crystal  symmetry  system  functional  remark  result  expt.
Hf2S3Se  C2/m, monoclinic  -  AK13  doubtful  effective mass of electrons 0.60 m_0  -
Ba2GaZn  P4/mmm, tetragonal  -  mBEEF  -  ΔHf -0.24 eV/atom  -
HfSnTiZr  P4mm, tetragonal  -  GGA-PBEsol  -  volume 20.1 Å^3/atom  -
TiV4W  F-43m, cubic  +2% equibiaxial strain in (001)  TM  -  DOS within ~0.2 eV of EF 1.429 states/eV per atom; elastic strain energy 6.196 meV per atom; average in-plane stress (σxx + σyy)/2 (tensile > 0) 3.507 GPa  -
Ca4In  I4/m, tetragonal  -  HSE  doubtful  DOS within ~0.2 eV of EF 0.708 states/eV per atom  -
GdGe2MgPt  I-4m2, tetragonal  -  PBEsol+SOC  -  calculated energy band gap 0.00 eV  -
α-cadmium diphosphide  -  -  DSH  -  calculated energy band gap 2.11 eV  CdP2 (P43212): band gap 2.02 eV (single crystal, 293 K)
CHfN3Zr3  Amm2, orthorhombic  -  HSE12s+SOC  doubtful: the k-mesh, or the interpolation on it, may be too coarse  DOS within ~0.2 eV of EF 0.248 states/eV per atom  -